DFT results

α-AgVO$_{3}$ [C2/c, No. 15], (001) surface, 5.3-Å-thick slab
functional: r²SCAN
conduction band minimum below the vacuum level: 5.02 eV

HfZrS3Te [Pm]
functional: HSE06+D3
atomic volume: 25.4 Å³ per atom

AsSBr [P2$_{1}$/m, No. 11], sheet, 3 ML
functional: HISS
IP: 6.95 eV

Hg$_{2}$GeSiP$_{4}$ [I$\bar{4}$, No. 82], phosphorus-site carbon, on 1 of 20 sublattice sites
functional: GGA-PBEsol
substitution energy: 2.49 eV

chalcopyrite MgGeP$_{2}$, phosphorus-site bismuth, dopant: Bi, 5%
functional: HSE
theoretical widest gap in the density of states around E$_{F}$: 1.884 eV
theoretical E$_{gap}$ (HOMO-LUMO): 1.884 eV
lab value: undoped MgGeP2 (sphalerite, F-43m): band gap 2.0 eV

MgZr$_{3}$N [Cmcm, No. 63], zirconium-site tantalum (15-fold site), on 1 of 18 sublattice sites
functional: r²SCAN
a: 3.310 Å
b: 12.21 Å
c lattice constant: 9.150 Å
mean dopant-site bond length (CN = 2): 2.250 Å
volumetric strain based on volume per atom: -0.982 %

MnNi$_{2}$Zn [Fm$\bar{3}$m, No. 225], (110) surface, 4.0-Å-thick slab
functional: HISS
density of states N(E) averaged over approximately E$_{F}$ ± 0.2 eV: 0.340 states/eV per atom
maximum local spin moment: 4.355 Bohr magnetons

HfS2, Nb substituting for Hf in a sheet, 1 in 16
functional: r²SCAN
cell spin magnetic moment: 1 Bohr magnetons
maximum local spin moment: 0.565 Bohr magnetons

CaLaIr [Pnma], neutral Ir vacancy, 24-atom cell, from the pure elements
functional: GGA-PBEsol
formation energy: 1.65 eV

Sc$_{3}$Zr$_{2}$N$_{4}$ [R$\bar{3}$m, No. 166], (10$\bar{1}$1) surface, 11.0-Å-thick slab
functional: r²SCAN
density of states N(E) averaged over approximately E$_{F}$ ± 0.2 eV: 0.468 states/eV per atom

Pd2AuZn6 [P-62m], neutral Pd vacancy, 27-atom cell, from the pure elements
functional: r²SCAN
formation energy: 1.68 eV

LaZr$_{2}$Ir$_{2}$ [I4/mmm, No. 139], (100) surface, 6.8-Å-thick slab
functional: HSE
electron work function: 3.57 eV

Sr$_{4}$MoAlO$_{8}$ [Cmmm, No. 65], neutral aluminum self-interstitial, 28-atom cell, μ$_{i}$ = μ$_{i}$(pure element)
functional: HSE
remark: doubtful: it includes the strain energy of another functional's geometry
formation energy: 1.07 eV

Cd$_{2}$CuP$_{2}$O$_{8}$ [P$\bar{1}$, No. 2], (001) surface, 13.0-Å-thick slab
functional: HSE
theoretical band-gap energy: 3.94 eV

Hf$_{2}$PdNi$_{3}$Al$_{2}$ [P3m1, No. 156], (11$\bar{2}$0) surface, 10.2-Å-thick slab
functional: LDA
remark: doubtful: it includes the strain energy of another functional's geometry
surface formation energy: 2.28 J/m²

Mg$_{2}$Pt$_{5}$Cu [I4/mmm, No. 139], neutral copper on the magnesium site, 32-atom cell, μ$_{i}$ = μ$_{i}$(pure element)
functional: PET-OMAD-S (machine-learned potential)
formation energy: 1.76 eV

Mg$_{2}$GeSi$_{2}$O$_{8}$ [C2/m, No. 12], (001) surface, 15.2-Å-thick slab
functional: rigid-ion Morse (force field)
surface formation energy: 1.81 J/m²

CdSb2O6 [P-31m], Sn substituting for Sb, 1 in 6
functional: r²SCAN
substitution energy: 1.87 eV

Ba$_{2}$MgSi$_{2}$O$_{7}$ [C2/c, No. 15], silicon-site iron, on 1 of 8 sublattice sites
functional: GGA-PBEsol
theoretical E$_{gap}$ (HOMO-LUMO): 0.716 eV

Co$_{2}$MgAl [I4/mmm, No. 139]
functional: GGA-PBEsol
density of states N(E) averaged over approximately E$_{F}$ ± 0.4 eV: 1.114 states/eV per atom
G$_{VRH}$: 97.01 GPa
Young's modulus (Voigt–Reuss–Hill average): 239.1 GPa
Poisson's ratio from the Hill-averaged bulk and shear moduli: 0.232
longitudinal acoustic velocity (polycrystalline average): 6.918 km s⁻¹
shear sound speed (polycrystalline): 4.085 km s⁻¹

Ca$_{2}$Ni [Cmcm, No. 63], (001) surface, 9.9-Å-thick slab
functional: GGA-PBEsol
surface formation energy: 0.73 J/m²

ZrCoGe [Pnma, No. 62], (010) surface, 7.8-Å-thick slab
functional: WC
electron work function: 4.02 eV

In$_{7}$Sn$_{2}$ [P$\bar{3}$1m, No. 162], tin-site silicon, on 1 of 6 sublattice sites
functional: r²SCAN+SOC
remark: doubtful: it includes the strain energy of another functional's geometry
substitution energy: 0.93 eV

Ca$_{2}$MnBiO$_{6}$ [C2/m, No. 12]
functional: MACE-MPA-0 (machine-learned potential)
remark: not the ground state
K$_{0}$: 112 GPa

MgSO$_{4}$ [I4$_{1}$/amd, No. 141]
functional: GGA-PBEsol
formation enthalpy: -1.98 eV atom⁻¹
lab value: MgSO4 (orthorhombic): formation enthalpy -1284.9 kJ/mol (298 K)

Hf$_{2}$RuAl$_{3}$ [R$\bar{3}$m, No. 166], neutral carbon interstitial, 24-atom cell, μ$_{i}$ = μ$_{i}$(pure element)
functional: TPSS
remark: doubtful: it includes the strain energy of another functional's geometry
formation energy: 1.15 eV

Ba3Fe2SnO9 [P-3m1]
functional: MACE-MPA-0 (machine-learned potential)
second-order elastic constant C$_{44}$: 58.83 GPa
highest Gamma-point phonon wavenumber of the calculated cell: 580.8 cm^-1
Poisson's ratio from the Hill-averaged bulk and shear moduli: 0.272
longitudinal acoustic velocity (polycrystalline average): 5.647 km s⁻¹
shear sound speed (polycrystalline): 3.162 km s⁻¹
Debye temperature (elastic): 438.1 K

Sc$_{8}$C$_{3}$NS$_{3}$ [R$\bar{3}$m, No. 166], scandium-site indium (6-fold site), on 1 of 16 sublattice sites
functional: r²SCAN+SOC
remark: doubtful: it includes the strain energy of another functional's geometry
substitution energy: 4.01 eV

Mg$_{8}$La, (110) film, around 14 Å thick, {100} surface in the parent cubic setting, substitutional Cd on the outermost Mg sites
functional: GGA-PBEsol
average nearest-neighbor distance: 3.100 Å
distance between the outermost atomic planes: 11.29 Å
distance from a substituted site to the nearest host atom in the film: 3.063 Å

Cs2ThCl6 [Fm-3m], (111) surface, 12.3 Å film
functional: r²SCAN+rVV10
conduction band minimum below the vacuum level: 2.01 eV

Ta8CaPd7 [Cm], close pair
functional: r²SCAN
d$_{min}$(Ca–Ca): 2.950 Å

rock-salt InSb
functional: GGA-PBEsol
atomic volume: 27.5 Å³ per atom
lab value: InSb (F-43m): volume 33.85 Å³/atom (diffraction)